Benchmark for Cs2S2O8 (P21/c)

Density: calculated: DFT (r2SCAN) 3.45 g/cm³ | lab: 3.47 g/cm³ (monoclinic)
Volume: calculated: DFT (r2SCAN) 18.36 Å³/atom | lab: 18.15 Å³/atom (diffraction)